Computed values

Crystal; Symmetry; System; Functional; Remark; Result; measured
trigonal BTaC₂; P3m1; -; DFT (PBEsol); -; density of states within about 0.2 eV of the Fermi energy 0.427 states/eV per atom; -
hexagonal SrSnS₃; P6₃/mmc; -; DFT-LDA; doubtful; density of states within about 0.2 eV of the Fermi energy 0.169 states/eV per atom; -
WC-type NbN; -; +1.2% (101̄0) biaxial strain; DFT-LDA; -; density of states within about 0.2 eV of the Fermi energy 0.110 states/eV per atom; -
orthorhombic MnCoPtNi; Pmm2; under biaxial strain of +1% in the (100) plane, other dimensions fixed; DFT (PBEsol); -; "density of states within about 0.2 eV of the Fermi energy 1.045 states/eV per atom; average v_F 2.449 10⁵ m/s; electron spin polarization in an energy window around E_F -21.33 %; largest local magnetic moment (spin contribution) 3.271 μ_B; strain energy 3.091 meV per atom; mean in-plane stress (negative in compression) 4.631 GPa"; -
SnSiGe2; R3m; -1.6% uniaxial strain along [0001]; DFT (PBE); -; density of states within about 0.2 eV of the Fermi energy 0.052 states/eV per atom; -
L12 Mg₃Sn; -; -; LDA (VWN); -; "density of states within about 0.2 eV of the Fermi energy 0.402 states/eV per atom; average v_F 9.557 10⁵ m/s"; -
hexagonal TiO; P6̄2m; -; SCAN; doubtful; density of states within about 0.2 eV of the Fermi energy 0.106 states/eV per atom; -
tetragonal CuO; P4₂/mmc; -4.5% (001) biaxial strain; r2SCAN meta-GGA; -; "density of states within about 0.2 eV of the Fermi energy 0.586 states/eV per atom; average v_F 2.815 10⁵ m/s"; -
hexagonal La₃ScGe₃; P6̄m2; at 3 GPa; LAK; doubtful; density of states within about 0.2 eV of the Fermi energy 0.227 states/eV per atom; -
ScAuSi; P-6m2; -1.5% biaxial strain in the (0001) plane, other dimensions held; DFT (PBEsol); doubtful: the average over energy may be far from the value at the Fermi level itself, and can even change the other way; density of states within about 0.2 eV of the Fermi energy 0.374 states/eV per atom; -
Nb₂Se₂STe; -; two-dimensional (2D) nanosheet; DFT (PBEsol); -; density of states within about 0.2 eV of the Fermi energy 0.857 states/eV per atom; -
orthorhombic HfVNb₂N₄; Pmm2; -; optB88-vdW; -; density of states within about 0.2 eV of the Fermi energy 0.443 states/eV per atom; -
beta-WB; Cmcm; at 10 GPa; PW91; -; "density of states within about 0.2 eV of the Fermi energy 0.388 states/eV per atom; average v_F 6.834 10⁵ m/s"; -
EuSiSb2; P3m1; -; DFT (PBE); doubtful; "density of states within about 0.2 eV of the Fermi energy 0.827 states/eV per atom; electron spin polarization in an energy window around E_F 29.29 %"; -
4H-Cu; P63/mmc; -; DFT (PBEsol); -; "density of states within about 0.2 eV of the Fermi energy 0.308 states/eV per atom; average v_F 9.759 10⁵ m/s; structural energy difference ΔE relative to the fcc phase 4.30 meV per atom"; -
cubic CoPd; Pm3̄m; -; DFT (PBEsol); -; "density of states within about 0.2 eV of the Fermi energy 1.628 states/eV per atom; average v_F 2.377 10⁵ m/s; electron spin polarization in an energy window around E_F -88.01 %; largest local magnetic moment (spin contribution) 2.024 μ_B"; CoPd (phase not stated): ordered moment 2 μB (for Co, neutron diffraction)
hexagonal Ca₃HfCAs₂; P6̄m2; -; DFT (PBE); doubtful; density of states within about 0.2 eV of the Fermi energy 0.329 states/eV per atom; -
hexagonal RbFeCl₃; P6₃/mmc; +2% (0001) biaxial strain; DFT (PBEsol); -; "density of states within about 0.2 eV of the Fermi energy 0.942 states/eV per atom; electron spin polarization in an energy window around E_F -100 %; largest local magnetic moment (spin contribution) 3.464 μ_B; strain energy 1.686 meV per atom; mean in-plane stress (negative in compression) 0.712 GPa"; unstrained RbFeCl3 (P63/mmc): ordered moment 2 μB (for Fe, 1.6 K, neutron powder diffraction)
CoVTe4; Cmmm; -; PW91; -; density of states within about 0.2 eV of the Fermi energy 1.120 states/eV per atom; -
HfZrBi₂Br₂; -; two-dimensional (2D) nanosheet, strained +1.5% along both in-plane axes; r2SCAN meta-GGA; -; density of states within about 0.2 eV of the Fermi energy 0.480 states/eV per atom; -
tetragonal Fe₂CoNi₂; I4mm; -; DFT (PBEsol); doubtful; "density of states within about 0.2 eV of the Fermi energy 0.967 states/eV per atom; electron spin polarization in an energy window around E_F -49.51 %"; -
FeRu; P4/mmm; -; DFT (PBE); doubtful; "density of states within about 0.2 eV of the Fermi energy 1.427 states/eV per atom; average v_F 4.261 10⁵ m/s"; -
Ru3Mo; Pmmm; -; DFT (PBEsol); -; density of states within about 0.2 eV of the Fermi energy 0.965 states/eV per atom; -
rhombohedral HfZr₃N₄; R3̄m; -2.25% [0001] uniaxial strain, lateral dimensions fixed; DFT (PBEsol); -; "density of states within about 0.2 eV of the Fermi energy 0.294 states/eV per atom; uniaxial stress (tension positive) -10.47 GPa"; -
FeSe; P63/mmc; -; SCAN; -; "density of states within about 0.2 eV of the Fermi energy 0.814 states/eV per atom; average v_F 3.735 10⁵ m/s; electron spin polarization in an energy window around E_F -39.51 %; largest local magnetic moment (spin contribution) 2.545 μ_B"; -
Re2Se3Te; P3m1; on the lattice of W2Se3Te; PBE+D3(BJ); -; "density of states within about 0.2 eV of the Fermi energy 0.790 states/eV per atom; electron spin polarization in an energy window around E_F 17.98 %; largest local magnetic moment (spin contribution) 0.412 μ_B"; -
orthorhombic In₃Cu₃Sb₂; Pmm2; -; revPBE; -; density of states within about 0.2 eV of the Fermi energy 0.432 states/eV per atom; -
orthorhombic CrRuAs₂; Pmc2₁; -; DFT (PBE); -; "density of states within about 0.2 eV of the Fermi energy 0.677 states/eV per atom; electron spin polarization in an energy window around E_F -2.78 %; largest local magnetic moment (spin contribution) 2.046 μ_B"; -
hcp Ni; P63/mmc; -; DFT (PBEsol); -; "density of states within about 0.2 eV of the Fermi energy 1.998 states/eV per atom; average v_F 1.970 10⁵ m/s; electron spin polarization in an energy window around E_F -83.21 %; shear modulus (VRH average) 87.30 GPa; isotropic Young's modulus in the Voigt–Reuss–Hill (VRH) scheme 232.0 GPa; largest local magnetic moment (spin contribution) 0.643 μ_B"; "Ni (Fm-3m): Young's modulus 210 GPa (298 K); Ni (fcc, Fm-3m): shear modulus 76 GPa, ordered moment 0.6 μB (for Ni, 0 K, neutron diffraction)"
WP; P63/mmc; at 2.5 GPa, started as NiAs type; LDA (VWN); -; "density of states within about 0.2 eV of the Fermi energy 0.372 states/eV per atom; average v_F 6.897 10⁵ m/s"; -
rhombohedral Li₄PdCdPb₂; R3m; -; DFT (PBE); -; density of states within about 0.2 eV of the Fermi energy 0.286 states/eV per atom; -
tetragonal In₃Al; P4/mmm; -; DFT (PBE); -; "density of states within about 0.2 eV of the Fermi energy 0.481 states/eV per atom; average v_F 9.820 10⁵ m/s"; -